Simulation summary

At the PBE+D3(BJ) level, the (1 1 1) surface plane of Au (gold) in Im-3m (16.2 Å film) shows a theoretical band gap of 0.00 eV. As measured, bulk Au (phase not stated) has a band gap of 0 eV (a metal, no gap). According to DFT-r2SCAN, wurtzite aluminium nitride in P63mc has a theoretical band gap of 4.88 eV. Measurements on it find a band gap of 6.2 eV (2H, direct). At the DFT-PBEsol level, the (11-20) surface plane of L11 NiCu (3.7 Å film) shows a theoretical band gap of 0.00 eV. According to DFT (LDA), NbSnSeS3 in Pm has a theoretical band gap of 0.00 eV. At the DFT-PBE level, the (11-20) surface of In2GaPAs2 in P3m1 (6.3 Å film) shows a theoretical band gap of 0.60 eV. According to DFT (LDA), the (0 0 1) surface plane of villiaumite (sodium fluoride) (6.8 Å film) has a theoretical band gap of 5.92 eV. In experiments on bulk NaF (Fm-3m), the band gap is 11.5 eV. At the DFT-HSE06 level, Ag2BrCl in P4/mmm (remark: doubtful: the step to a band edge, which was taken from another method's bands, may not hold here) shows a theoretical band gap of 2.01 eV. According to DFT-PBE, MgZnO2 in R-3m has a theoretical band gap of 2.62 eV. In experiments on Mg0.5Zn0.5O (alloy), the band gap is 4.5 eV (film). According to DFT-PBEsol, the (0 0 1) surface plane of rock-salt rubidium fluoride in Fm-3m (17.2 Å film) (remark: doubtful) has a theoretical band gap of 5.52 eV. Experiment gives bulk RbF (Fm-3m) a band gap of 10.3 eV. According to revPBE, AlInN2 in P4/mmm has a theoretical band gap of 1.36 eV. Measurements on Al0.5In0.5N (alloy, wurtzite, P63mc) find an optical gap of 2.56 eV (film, sputtered on sapphire, degenerate n-type 10^20-10^21 cm-3, Burstein-Moss shifted). At the revPBE level, the (1 1 0) surface plane of clausthalite (lead monoselenide) (4.3 Å film) shows a theoretical band gap of 1.59 eV. When bulk PbSe (halite, Fm-3m) is measured, the band gap is 0.26 eV (298 K). According to DFT-PBEsol, WCoSi in Pnma has a theoretical band gap of 0.00 eV. According to PBE0@PBE, a sheet of PdTa2N3Br3 in Cm (1 layer) has a theoretical band gap of 2.50 eV. According to rev-vdW-DF2, tungstenite (tungsten(IV) sulfide) in P63/mmc has a theoretical band gap of 0.96 eV. In experiments on it, the band gap is 1.49 eV (scanning tunnelling spectroscopy). According to DFT-PBE, the (11-20) surface plane of YSc2AlN4 in R3m (6.4 Å film) has a theoretical band gap of 1.33 eV. At the DFT-PBEsol level, the (1 1 0) surface plane of ThCl4 (thorium chloride) in I41/amd (14.9 Å film) shows a theoretical band gap of 3.69 eV. At the HSE06@PBE level, a 2D slab of 3R-MoSSe in R3m (2 layers) shows a theoretical band gap of 1.43 eV. Experiment gives MoSSe (P3m1) an optical gap of 1.78 eV (film, 1 layer, 0 K, photoluminescence of the neutral exciton). According to HSE06@PBE, ferroelectric LiTaO3 in R3c has a theoretical band gap of 5.58 eV. As measured, LiTaO3 (R3c) has a band gap of 4.7 eV. At the DFT-PBE level, Cu3Pt in Pm-3m shows a theoretical band gap of 0.00 eV. In experiments on it, the band gap is 0 eV (ordered L1_2, metallic, no gap). According to PBE0, GaAl3O6 in R3 has a theoretical band gap of 7.45 eV. Measurements on GaAl3O6 (alloy, R-3c) find a band gap of 7.88 eV (film, XPS energy-loss onset). At the DFT-PBE level, SrCuNiAs2 in F222 shows a theoretical band gap of 0.00 eV. At the DFT-PBE level, the (1 1 0) surface plane of MnNiAgGa in P4mm (6.1 Å film) shows a theoretical band gap of 0.00 eV. At the HSE06@PBE level, YNbO4 in F222 shows a theoretical band gap of 3.75 eV. Experimentally, YNbO4 (C2/c) has a band gap of 4.1 eV. According to PBE+D3, a 2D slab of tetragonal tin(II) oxide (1 layer) has a theoretical band gap of 2.99 eV. In experiments on SnO (P4/nmm), the optical gap is 4.2 eV (nanostructure, 1 layer, electron energy-loss onset). According to DFT-PBEsol, a sheet of Pt4S4TeSe3 has a theoretical band gap of 1.28 eV. At the DFT-PBE level, the (11-20) surface plane of Al5P2As3 in R3m (8.0 Å film) shows a theoretical band gap of 1.24 eV. At the HSE06@PBE level, the (1 0 0) surface plane of β-GaAlO3 (17.5 Å film) shows a theoretical band gap of 4.99 eV. In experiments on GaAlO3 (alloy, R-3c), the band gap is 6.45 eV (film, XPS energy-loss onset). At the rev-vdW-DF2 level, a 2D slab of GeBiSbTe4 in P21/m (2 layers) shows a theoretical band gap of 0.48 eV. Measurements on bulk GeBiSbTe4 (trigonal, R-3m) find a band gap of 0.2 eV. According to DFT-HSE06, chalcopyrite silver selenogallate in I-42d has a theoretical band gap of 1.37 eV. Experimentally, AgGaSe2 (I-42d) has a band gap of 1.8 eV (powder, optical band gap). According to HSE06@PBE, the (1 1 0) surface plane of Pb2MgSeTe2 in I4mm (9.4 Å film) has a theoretical band gap of 1.18 eV. At the DFT-r2SCAN level, the (0001) surface plane of beta-trisilicon tetranitride (4.4 Å film) shows a theoretical band gap of 1.63 eV. In the lab, bulk Si3N4 (amorphous) shows a band gap of 5.0 eV (approximate value). According to DFT-HSE06, the (11-20) surface plane of 2H-gallium(III) antimonide (10.8 Å film) has a theoretical band gap of 1.36 eV. As measured, GaSb (P63mc) has a band gap of 0.84 eV (nanostructure, monochromated valence EELS onset).